Simulation summary

rhombohedral ordered Sc2SiTe0.25Se0.75 (R-3m); r2SCAN; cell parameter a 7.779 angstrom; cell parameter along the c axis 19.51 angstrom; mass density 4.075 g/cm3; average nearest-neighbor distance ⟨d_NN⟩ 2.722 angstrom
BaCrO4 (I41/a); r2SCAN; cell parameter a 5.340 angstrom; cell parameter along the c axis 13.23 angstrom; mass density 4.459 g/cm3; average nearest-neighbor distance ⟨d_NN⟩ 1.842 angstrom; shortest Cr nearest-neighbour distance 1.657 angstrom; maximum first-shell Cr–neighbour separation r_max 1.657 angstrom [measured: BaCrO4 (hashemite, Pnma): density 4.5 g/cm³]
tetragonal Y4Pt4GaSn (P4/m); r2SCAN; cell parameter a 7.684 angstrom; cell parameter along the c axis 3.648 angstrom; mass density 10.21 g/cm3; average nearest-neighbor distance ⟨d_NN⟩ 2.861 angstrom
β-Li3TaO4 (C2/c), +2% uniaxial strain along [001]; HSE06; cell parameter a 8.465 angstrom; cell length b 8.420 angstrom; cell parameter along the c axis 9.460 angstrom; mass density 5.875 g/cm3; average nearest-neighbor distance ⟨d_NN⟩ 1.978 angstrom; shortest O nearest-neighbour distance 1.880 angstrom [measured: Li3TaO4 (C2/c): a = 8.508, b = 8.516, c = 9.338 Å (diffraction, on the paper's own axes)]
ilmenite-type ZnSnO3 (R-3), -1% uniaxial strain along [0001]; HSE06; cell parameter a 5.313 angstrom; cell parameter along the c axis 14.00 angstrom; mass density 6.759 g/cm3; average nearest-neighbor distance ⟨d_NN⟩ 2.034 angstrom; shortest O nearest-neighbour distance 2.034 angstrom; maximum first-shell O–neighbour separation r_max 2.300 angstrom [measured: unstrained ZnSnO3 (ilmenite, R-3): a = 5.284, c = 14.091 Å (powder X-ray diffraction)]
monoclinic CsAgAu2Se2 (C2/m), +1.6% biaxial strain in the (001) plane; HSE06; cell parameter a 10.48 angstrom; cell length b 6.671 angstrom; cell parameter along the c axis 6.022 angstrom; mass density 6.273 g/cm3; average nearest-neighbor distance ⟨d_NN⟩ 2.681 angstrom; shortest Ag nearest-neighbour distance 2.524 angstrom
tetragonal Ba2AuAg3Ge4 (P-4m2), at 6 GPa; r2SCAN; cell parameter a 4.497 angstrom; cell parameter along the c axis 10.56 angstrom; mass density 8.442 g/cm3; average nearest-neighbor distance ⟨d_NN⟩ 2.767 angstrom; shortest Au nearest-neighbour distance 2.620 angstrom; maximum first-shell Au–neighbour separation r_max 2.620 angstrom
VCrO2 (R-3m), spins parallel; PBEsol; cell parameter a 2.748 angstrom; cell parameter along the c axis 18.53 angstrom; mass density 5.548 g/cm3; average nearest-neighbor distance ⟨d_NN⟩ 1.918 angstrom